According to r2SCAN+rVV10, orthorhombic barium silver telluride BaAg4Te3 (Cmcm) has an enthalpy of formation of -0.57 eV atom⁻¹.

At the HSE06 level, body-centered cubic Ba shows an enthalpy of formation of 0.00 eV atom⁻¹.

According to r²SCAN, orthorhombic titanium zinc nitride Ti3ZnN (Cmcm) has an enthalpy of formation of -1.01 eV atom⁻¹.

At the r2SCAN0 level, YPtF7 (P21) shows an enthalpy of formation of -2.95 eV atom⁻¹.

At the r²SCAN level, Li2Cd2O3 (R-3m) shows an enthalpy of formation of -1.57 eV atom⁻¹.

At the r2SCAN+rVV10 level, cubic iron titanium telluride FeTiTe (F-43m) shows an enthalpy of formation of -0.44 eV atom⁻¹.

At the HSE06 level, monoclinic thallium telluride Tl2Te3 (C2/c) shows an enthalpy of formation of -0.22 eV atom⁻¹. In experiments on it, the formation enthalpy is -90.2 kJ/mol (at 298 K, by electromotive force measurements).

According to r²SCAN, triclinic gadolinium telluride Gd5Te7 (P-1) has an enthalpy of formation of -1.65 eV atom⁻¹.

At the vdW-DF3-opt2 level, SbTe2 (P-3m1) shows an enthalpy of formation of -0.04 eV atom⁻¹.

According to r²SCAN, CaRhGe (P4/nmm) has an enthalpy of formation of -0.82 eV atom⁻¹.

At the r²SCAN level, cubic Li-Sc-Al compound LiSc4Al3 (Im-3m) shows an enthalpy of formation of -0.38 eV atom⁻¹.

According to r2SCAN+rVV10, rock-salt HgTe (Fm-3m) has an enthalpy of formation of -0.07 eV atom⁻¹. Experiment gives HgTe (F-43m) a formation enthalpy of -7.6 kcal/mol (298 K).

According to HSEsol, rhombohedral Sb2TeBr (R-3m) has an enthalpy of formation of -0.26 eV atom⁻¹.

At the r2SCAN+rVV10 level, monoclinic nickel telluride Ni3Te2 (P21/m) shows an enthalpy of formation of -0.16 eV atom⁻¹.

According to r2SCAN+rVV10, Cs2PtTe2 (Immm) has an enthalpy of formation of -0.98 eV atom⁻¹.

At the r²SCAN level, monoclinic zirconium nitride Zr4N (P2/m) shows an enthalpy of formation of -0.80 eV atom⁻¹.

At the vdW-DF3-opt2 level, Bi2SnSe4 (R-3m) shows an enthalpy of formation of -0.41 eV atom⁻¹.

At the HSE06 level, tetragonal silver copper aluminum sulfide AgCuAl2S4 (I-42m) shows an enthalpy of formation of -0.91 eV atom⁻¹.

According to r²SCAN, rhombohedral SmOF (R-3m) has an enthalpy of formation of -4.16 eV atom⁻¹.

According to r²SCAN, orthorhombic Fe12SiB5 (Immm) has an enthalpy of formation of -0.15 eV atom⁻¹.

At the r²SCAN level, Ta5Mo4Fe (R-3m) shows an enthalpy of formation of -0.14 eV atom⁻¹.

According to GGA-PBEsol, orthorhombic Ba-Pd-Au compound Ba3Pd2Au3 (Cmcm) has an enthalpy of formation of -0.61 eV atom⁻¹.

At the r²SCAN level, orthorhombic hafnium titanium oxide HfTiO4 (P21212) shows an enthalpy of formation of -3.52 eV atom⁻¹. Measurements on HfTiO4 (orthorhombic alpha-PbO2 type, disordered, Pbcn) find a formation enthalpy of -2034 kJ/mol (powder, 298 K, oxide-melt solution calorimetry with tabulated oxide enthalpies).

According to r²SCAN, orthorhombic La2W2N5H (Amm2) has an enthalpy of formation of -1.12 eV atom⁻¹.